HSE06 hybrid DFT run on K4Cu4AlF15 (Pm) finished: theoretical smallest direct band-gap energy E_g,dir = 4.61 eV, density = 3.63 g/cm³
DFT (PBE) run on LiNbO3-type ZnTiO3 finished: net magnetic moment μ = 0.0 μB/atom
PBE0 run on dolomite CaMg(CO3)2 finished: theoretical smallest direct band-gap energy E_g,dir = 8.52 eV, density = 2.85 g/cm³, ΔE vs. competing phases = -4 meV/atom; vs experimental value: density = 2.9 g/cm³ (dolomite, specific gravity)
G0W0 with spin-orbit coupling run on KBi2O3I (P6mm) finished: theoretical band gap = 4.5 eV
r2SCAN meta-GGA run on Ga2B3P5O20 (C2) finished: density = 2.97 g/cm³, ΔE vs. competing phases = 13 meV/atom, cohesion energy = 5.67 eV atom⁻¹
DFT (PBE) run on Cs3CrCl5 (I4/mcm) finished: largest atomic magnetic moment = 3.21 Bohr magnetons, magnetisation μ_0M = 0.00 T, magnetic energy difference ΔE = E_other − E_FM (lowest-energy other order) = 0.0 meV per magnetic atom
PBE force theorem, mean field run on NbV2O6 (P4_2/mnm), transition: Curie finished: Curie point from molecular-field theory with force-theorem exchange constants = 511 K
G0W0 with the Bethe-Salpeter equation (from r²SCAN) run on Sr2MgP2 (Cmc2_1) finished: G0W0-BSE energy of the first direct exciton = 2.36 eV, theoretical E_b of the optical-gap exciton = 0.22 eV
r²SCANh run on BaSrCo2O5 (Pmmm) finished: formation energy = -2.1 eV atom⁻¹
r2SCAN meta-GGA run on MgBe2Sb2 (P-3m1) finished: formation energy = 0.0 eV atom⁻¹
r2SCAN meta-GGA run on CsRbKTe3 (Amm2) finished: volume = 49 Å³ per atom
HSE06 hybrid DFT run on Rb2CuAsSe4 (Fddd) finished: theoretical band gap = 1.4 eV
r²SCAN+U run on Li2VTe2O9 (P-1) finished: formation energy = -1.7 eV atom⁻¹
r2SCAN meta-GGA run on NaGeAsO5 (Pbam) finished: volume = 10 Å³ per atom
r2SCAN meta-GGA run on TlCl3 (C2/c) finished: formation energy = -0.8 eV atom⁻¹; vs experimental value: TlCl3 (C2/m): formation enthalpy = -315.2 kJ/mol (298 K)
r²SCAN+rVV10 run on La2ThSnTe3 (Cc) finished: volume = 31 Å³ per atom
r²SCAN+U run on Li3Ni2SbO6 (C2/m) finished: largest atomic magnetic moment = 1.69 Bohr magnetons, magnetisation μ_0M = 0.00 T, magnetic energy difference ΔE = E_other − E_FM (lowest-energy other order) = -2 meV per magnetic atom; vs experimental value: ordered moment = 1.62 μB (for Ni, low-temperature neutron powder diffraction)
r2SCAN meta-GGA run on Te3O8 (C2) finished: formation energy = -1.0 eV atom⁻¹
HSEsol run on BiCuTeBr2 (R3m) finished: volume = 30 Å³ per atom
r²SCAN+rVV10 run on RbGd3O4F2 (P2_1/m) (remark: the magnetic order is undecided) finished: largest atomic magnetic moment = 6.87 Bohr magnetons, magnetisation μ_0M = 0.00 T, magnetic energy difference ΔE = E_other − E_FM (lowest-energy other order) = -3 meV per magnetic atom
r²SCAN+rVV10 run on Rb2Pt3S4 (Fmmm) finished: shear modulus = 12 GPa, Young's modulus E = 32 GPa
r2SCAN meta-GGA run on ScW2Re3B4 (Pmmm) finished: shear modulus = 158 GPa, Young's modulus E = 408 GPa
r²SCAN+U+rVV10 run on Fe2OCl4 (P-1) finished: net magnetic moment μ = 0.0 μB/atom
r²SCAN+rVV10 run on CsSrAs (P4/nmm) finished: net magnetic moment μ = 0.0 μB/atom